Computed values

Crystal, Space group, Case, Theory, Remark, Result, lab value
magnesium scandium selenide spinel, -, "Mg_i⁰ center, 28-atom supercell", r2SCAN meta-GGA, "doubtful: the moment doesn't fit the electron count, so bands are partly filled on this k-mesh", theoretical largest gap near E_F 1.565 eV; theoretical HOMO-LUMO energy gap ΔE_HL 0.000 eV, "undoped MgSc2Se4 (Fd-3m): band gap = 2.3 eV (powder, optical absorption)"
CaB12Sn, Fm-3m, -, HSE12, -, theoretical largest gap near E_F 1.148 eV; theoretical HOMO-LUMO energy gap ΔE_HL 1.148 eV, -
In2Ga2Se3Te, -, "V_Se⁰ center (site 3 of 3) in a sheet, 32-atom supercell", HISS+SOC, -, theoretical largest gap near E_F 1.725 eV; theoretical HOMO-LUMO energy gap ΔE_HL 1.725 eV, -
Ba2MgAl2As4, C2/m, "V_Al⁰ center, 36-atom supercell", HSE06 hybrid DFT, -, theoretical largest gap near E_F 1.150 eV; theoretical HOMO-LUMO energy gap ΔE_HL 0.000 eV, -
Cs2ThCl6, P-3m1, "Cl_i⁰ center, 27-atom supercell", r2SCAN meta-GGA, -, theoretical largest gap near E_F 4.649 eV; theoretical HOMO-LUMO energy gap ΔE_HL 0.000 eV, -
Cs2BaI4, C2/m, "neutral Ba vacancy, 28-atom cell", HSE06 hybrid DFT, -, theoretical largest gap near E_F 2.398 eV; theoretical HOMO-LUMO energy gap ΔE_HL 1.861 eV, -
HfSi2C3, P3m1, "Ta_Si center (site 3 of 4), sublattice concentration 1/16", HSE06 hybrid DFT, -, theoretical largest gap near E_F 1.546 eV; theoretical HOMO-LUMO energy gap ΔE_HL 0.264 eV; M_tot per cell 1 μ_B; largest on-site spin moment 0.154 μ_B, -
Mg2ZnO3, P4/mmm, -, GW (G₀W₀@PBEsol), -, theoretical largest gap near E_F 4.275 eV; theoretical HOMO-LUMO energy gap ΔE_HL 4.275 eV, -